Calculated properties

With PBE0@PBE, we obtain for tetragonal ordered CdS$_{0.5}$Se$_{0.5}$ [P-4m2] ([100], [001] shear strain component = +1.2%) a calculated band gap of 2.36 eV.
Calculations on tetragonal Fe$_6$PtAu [P4/mmm] (uniaxial strain ∥ [110]: +1.5%) with r²SCAN yield a calculated band gap of 0.00 eV.
Calculations on tetragonal LuMn$_2$Si$_2$ [I4/mmm] with GGA-PBEsol yield a calculated band gap of 0.00 eV.
Calculations on rhombohedral AgInTcCl$_6$ [R3] with LDA yield a calculated band gap of 0.00 eV.
Calculations on griceite (LiF) (uniaxial strain ∥ [001]: -0.5%) with HSE06@PBE yield a calculated band gap of 11.06 eV. When unstrained LiF (Fm-3m) is measured, the band gap is 14.0 eV.
Calculations on GaY2N3 [P3m1] with GGA-PBEsol yield a calculated band gap of 0.95 eV.
With WC, we obtain for MgZnV2F10 [C2] (remark: doubtful: the gap is so narrow that the bands may be crossed or inverted) a calculated band gap of 0.11 eV.
With GGA-PBEsol, we obtain for rhombohedral ScYO$_3$ [R-3c] (remark: doubtful) a calculated band gap of 3.40 eV. When ScYO3 (phase not stated) is measured, the band gap is 5.8 eV (film, co-sputtered on Ge).
With WC, we obtain for tetragonal NaAgPdH$_4$ [I-4m2] a calculated band gap of 0.00 eV.
Calculations on monoclinic Ge$_4$SSe$_2$Te [Pm] (-1% equibiaxial strain in (001)) with HSE06@PBE yield a calculated band gap of 0.75 eV.
With TPSS, we obtain for orthorhombic ZrTeO$_5$ [Pmn2$_1$] (lattice parameters set to ZrWO$_5$ values) (remark: doubtful: so small a gap may close between the k-points) a calculated band gap of 0.08 eV.
With revPBE+D3, we obtain for rhombohedral BiSbSe$_2$Te [R3m] (-0.75% equibiaxial strain in (0001)) a calculated band gap of 0.43 eV. Measurements on unstrained BiSbSe2Te (alloy, R-3m) find a band gap of 0.26 eV (5 K, onset of infrared transmittance).
With GGA-PBE, we obtain for cubic Mg$_3$Cu$_3$Sb$_4$ [P-43m] a calculated band gap of 0.00 eV.
With PBE+D3(BJ), we obtain for P-Cu$_2$WS$_4$ (+3% equibiaxial strain in (001)) a calculated band gap of 1.21 eV. In the lab, Cu2WS4 (I-42m) shows an optical gap of 2.1 eV (roughly, at an unstated temperature, by diffuse reflectance, on a powder).
With HSE06@PBE, we obtain for rhombohedral GeSi$_2$N$_4$ [R3m] (uniaxial strain ∥ [1-100]: -2.4%) a calculated band gap of 3.75 eV.
Calculations on rhombohedral ordered In$_{0.25}$Ga$_{0.75}$Sb [R3m] with HSE03 yield a calculated band gap of 0.00 eV. Experiment gives In0.25Ga0.75Sb (alloy, F-43m) a band gap of 0.5 eV (polycrystal, 300 K, electrical and optical).